Computed values

orthorhombic CuCd5 (Cmmm) (at 2 gigapascals) was studied in r²SCAN, where its density of states within about 0.2 eV of the Fermi level equals 0.333 states/eV per atom.

In the lab, Si2N2O (Cmc21) shows a formation enthalpy of -925 kJ/mol (sinoite, 298.15 K). Within MS0, orthorhombic disilicon dinitride oxide (Cmc2_1) is found to have an energy of formation of -1.7 eV per atom.

Within HSE06, rhombohedral InBN2 (R3m) is found to have a calculated band gap of 2.1 eV.

Within WC, hexagonal TlLa2RbSe4 (P-6m2) is found to have a mean electron mass of 0.92 electron masses.

Within r²SCAN, orthorhombic InAu6Sb (Pmm2) is found to have a longest distance from Sb to its first shell of neighbours of 3.069 Å.

tetragonal Ru2V2Ti2TaZr (P-4m2) was studied in PBEsol, where its net moment equals 0.0 μB per atom.

Within MS-PBEl, tetragonal Ag2EuGeSi (I4mm) is found to have a net moment of 1.4 μB per atom.

monoclinic CaSrPb2Se4 (P2/m) was studied in PBEsol, where its volume equals 28 Å³ per atom.

CuMg2GaTe4 (I-42m) was studied in MACE-MPA-0 (machine-learned potential), where its volume equals 31 Å³ per atom.

Within PBEsol, rhombohedral AlGa2Ni4La (R-3m) is found to have an energy of formation of -0.5 eV per atom.

Measurements on TiCaF5 (C2/c) find b = 6.614 Å (single crystal, X-ray diffraction, on the paper's own axes). monoclinic TiCaF5 (C2/c) was studied in r²SCAN, where its lattice constant a equals 9.078 Å, its lattice constant b equals 6.605 Å, its lattice constant c equals 7.662 Å, its density equals 2.915 g/cm³, its mean distance to the nearest neighbour equals 1.993 Å and its β of the conventional cell equals 114.9 °.

monoclinic In2Al3As2Sb3 (Cm) was studied in PBEsol, where its hole mass (harmonic mean over directions) equals 0.105 m_e.

ilmenite-type VCuO3 (R-3) (+4.5% uniaxial deformation along [0001]) was studied in BLYP, where its energy relative to the unstrained cell equals 7.090 meV/atom and its uniaxial stress, positive in tension equals 5.399 GPa.

Within PBEsol, orthorhombic strontium peroxide (Pnma) (+1.6% equibiaxial strain in (001), other strain components zero) is found to have a median energy of the optical transitions of 9.487 eV, an energy relative to the unstrained cell of 3.973 meV/atom and a mean in-plane stress, positive in tension of 2.498 GPa.

Ca2ZrO4 (I4/mmm) was studied in PET-OMat-S (machine-learned potential) (remark: without LO-TO splitting), where its top optical phonon equals 627 cm⁻¹.

orthorhombic Hg3BeSTe3 (Pmm2) was studied in PBEsol, where its calculated band gap equals 0.0 eV.

Within r2SCAN+rVV10, monoclinic PtSn2TiTe8 (Cm) is found to have an energy of formation of -0.4 eV per atom.

Within revTPSS, tetragonal Zr2Al2TeSe (P4mm) (biaxial ε∥ = +2%, (110) plane) is found to have a volume of 22 Å³ per atom.

Within PET-MAD-S 1.6+D3(BJ) (machine-learned potential), trigonal Na2TeF6 (P-31c) is found to have a volume of 15 Å³ per atom.

monoclinic SnSb2O6 (C2/c) (biaxial ε∥ = -2.4%, (001) plane) was studied in HSE06, where its calculated band gap equals 0.5 eV.

Within MACE-MPA-0 (machine-learned potential), tetragonal CoCuCsS2 (I-4m2) (+4.5% uniaxial deformation along [001]) is found to have an energy relative to the unstrained cell of 5.816 meV/atom and a uniaxial stress, positive in tension of 1.926 GPa.

orthorhombic C10H6As4Te4 (Fmmm) was studied in r2SCAN+D3(BJ), where its volume equals 19 Å³ per atom.

In the lab, WSSe (alloy, P63/mmc) shows an optical gap of 1.77 eV (1 layer, micro-photoluminescence peak). monoclinic WSSe (Cm) was studied in HSE06+D3(BJ), where its calculated smallest direct gap equals 2.063 eV.

BeAg2TiTe4 (Ama2) was studied in r²SCAN, where its volume equals 29 Å³ per atom.